First-principles data

crystal & symmetry & system & theory & result & measured \\
\hline
orthorhombic Cs2P3 & No. 69 & - & LAK & density 3.25 g/cm³ & - \\
tetragonal Rb2PdF4 & No. 123 & - & DFT-r2SCAN & density 4.02 g/cm³; energy above competing phases -19 meV/atom; cohesive energy 3.68 eV/atom & - \\
orthorhombic Pb(OH)I (lead hydroxide iodide) & No. 62 & - & r2SCAN+rVV10 & density 6.83 g/cm³; energy above competing phases -46 meV/atom; cohesive energy 3.50 eV/atom & density 6.827 g/cm³ (iodolaurionite, single crystal, 288 K, specific gravity) \\
tetragonal Sc4Rh7Si6 & No. 139 & - & DFT-r2SCAN & volume 15.9 Å³ per atom & - \\
tetragonal K2AlF5 (dipotassium pentafluoroaluminate) & No. 123 & - & DFT-PBE & calculated band gap 6.30 eV & - \\
cubic V6GaSn & No. 210 & - & DFT-PBE & formation energy -0.12 eV per atom & - \\
cubic In3NbTe4 & No. 217 & - & DFT-HSE06 & calculated least direct gap 1.50 eV; density 5.57 g/cm³; energy above competing phases 219 meV/atom & - \\
Li7Ge2O6F3 & P-31m & - & r2SCANh & calculated least direct gap 7.07 eV; density 3.92 g/cm³ & - \\
cubic Rb2CuInCl6 & No. 225 & - & r2SCAN+rVV10 & volume 25.2 Å³ per atom & - \\
1T-palladium diselenide & - & - & DFT-r2SCAN & net magnetic moment 0.00 μB per atom & - \\
hexagonal MnRhSi & No. 189 & - & DFT-r2SCAN & net magnetic moment 1.33 μB per atom & - \\
tetragonal NaSr2Zn2N3 & No. 139 & - & DFT-r2SCAN & largest atomic moment 0.08 μB; magnetisation 0.01 T; size of the spin polarisation at Fermi level 76 %; lead of parallel spins over the best other order 1 meV per magnetic atom & - \\
trigonal Gd3Au2In & No. 164 & - & DFT-r2SCAN & density 10.98 g/cm³; energy above competing phases 50 meV/atom; cohesive energy 4.29 eV/atom; states at Fermi level 0.58 per eV per atom & - \\
tetragonal YRhTl5 & No. 123 & - & DFT-r2SCAN & bulk modulus 65 GPa & - \\
monoclinic K2NaSbS3 & No. 9 & - & DFT-HSE06 & calculated least direct gap 3.46 eV & - \\
tetragonal BiI3 (bismuth(III) iodide) & No. 84 & - & DFT-PBE & net magnetic moment 0.00 μB per atom & - \\
barite-type anhydrous calcium sulfate & - & - & DFT-r2SCAN & density 3.20 g/cm³; energy above competing phases 44 meV/atom; cohesive energy 5.08 eV/atom & CaSO4 (CaSO4 II (anhydrite), Cmcm): density 2.96 g/cm³; CaSO4 (Cmcm): cohesive energy 2887.8 kJ/mol (298 K, standard enthalpy of atomisation) \\
cubic EuSiO3 (europium(II) metasilicate) & No. 221 & - & DFT-PBE & density 7.34 g/cm³; energy above competing phases 298 meV/atom; cohesive energy 5.81 eV/atom; states at Fermi level 0.59 per eV per atom & - \\
monoclinic Lu2SbSe2I5 & No. 6 & - & rev-vdW-DF2 & volume 38.6 Å³ per atom & - \\
tetragonal MgCu5Al2 & No. 123 & - & DFT-PBE & shear modulus 43.4 GPa; Young's modulus 115 GPa & - \\
monoclinic Li2V(PO4)F2 & No. 5 & - & DFT-r2SCAN & net magnetic moment 0.00 μB per atom & - \\
rhombohedral CsMnO4 (caesium permanganate) & No. 160 & spin polarisation off & DFT-r2SCAN & density 3.26 g/cm³; cohesive energy 4.12 eV/atom & CsMnO4 (orthorhombic, Pnma): density 3.597 g/cm³ \\
tetragonal KO3 (potassium ozonide) & No. 140 & - & r2SCAN+rVV10 & volume 15.8 Å³ per atom & volume 16.35 Å³/atom (diffraction) \\
hexagonal Mo3P4 & No. 187 & - & DFT-r2SCAN & density 6.43 g/cm³; energy above competing phases 12 meV/atom; cohesive energy 4.98 eV/atom; states at Fermi level 0.27 per eV per atom & - \\
orthorhombic KHSO4 (monopotassium sulfate) & No. 33 & - & GW (G₀W₀@r2SCAN) & calculated band gap 9.74 eV & - \\
hexagonal Co2BiTe & No. 187 & - & DFT-r2SCAN & self-consistent anisotropy field in r2SCAN 41.9 T; self-consistent magnetic hardness κ in r2SCAN 7.04; self-consistent bound on the energy product in r2SCAN 35 kJ/m³; magnetisation μ0M in r2SCAN 0.42 T & - \\
hexagonal CsMnCl3 (caesium manganese chloride) & No. 194 & double counting: following, kelvin: 600 & PBEsol+DMFT at 600 K, paramagnetic & paramagnet's largest lasting local moment along one axis by DMFT 4.8 μB & - \\
cubic WO3 (tungstia) & No. 227 & - & DFT-r2SCAN & net magnetic moment 0.00 μB per atom & - \\
SrCuCrF7 & C2/c & - & DFT-r2SCAN & formation energy -3.04 eV per atom & - \\
AgTaO3 & Im-3 & - & DFT-r2SCAN & net magnetic moment 0.00 μB per atom & - \\
PbHfN2 & P4/nmm & - & DFT-r2SCAN & density 10.65 g/cm³; energy above competing phases 233 meV/atom; cohesive energy 5.55 eV/atom & - \\
BaPbTeO6 & P312 & - & AFQMC on cohesion (against r2SCAN) & correction by AFQMC to the cohesive energy 0.04 eV per atom & - \\